First-principles data

DFT-LDA predicts that ordered In0.5Al0.5N (space group P3m1, #156) (remark: doubtful: it includes the strain energy of another functional's geometry) has an E_form of -0.86 eV per atom. DFT-LDA gives ScSbSe2Te (space group R3m, #160) an E_form of -0.86 eV per atom. GGA-PBEsol gives CrTeO6 (space group P4mm, #99) (at 20 GPa) a lattice constant a of 5.015 Å, a cell length c of 3.702 Å, a density ρ of 4.916 g/cm3, an average nearest-neighbor distance ⟨d_NN⟩ of 1.722 Å, a minimum first-shell distance around Cr of 1.557 Å and a maximum distance from Cr to its first-shell neighbors of 1.557 Å. r2SCAN+rVV10 predicts that MnS (space group I-4m2, #119) (-1% biaxial strain in the (001) plane) has a calculated band gap of 1.95 eV. As measured, AgCl (Fm-3m) has a band gap of 3.0 eV. GW (G₀W₀@PBE) predicts that rock-salt AgCl (space group Fm-3m) (started as rocksalt) has a calculated band gap of 2.41 eV. PET-OMat-S (machine-learned potential) gives ordered Hf0.5Ti0.5N (space group P4/mmm, #123) (at 2 GPa) (remark: without LO-TO splitting) a highest optical phonon frequency at Γ of 540 cm^-1. DFT-LDA predicts that zinc-blende BeSe (space group F-43m) has a static k value of 7.7. GGA-PBE predicts that ordered Cd0.75Zn0.25S (space group Pm, #6) (-1% biaxial strain in the (001) plane) has an electron effective mass of 0.14 m_0. DFT-LDA predicts that an isolated sheet of GeS has a calculated band gap of 1.23 eV. Experimentally, BaSeO4 (Pnma) at ambient pressure has a volume of 15.63 Å³/atom (293 K, diffraction). PET-OMat-S (machine-learned potential) predicts that BaSeO4 (space group F-43m, #216) (at 7.5 GPa) has a cell volume per atom of 16.8 A^3/atom. r2SCAN meta-GGA gives an isolated sheet of ordered W0.5Mo0.5SSe (+3.2% uniaxial strain along a shortest lattice vector) a valence band maximum below the vacuum level of 5.68 eV. CHGNet 0.3.0 (machine-learned potential) gives Re2VAl (space group F-43m, #216) (-1.5% uniaxial strain along [001]) a cell volume per atom of 14.3 A^3/atom.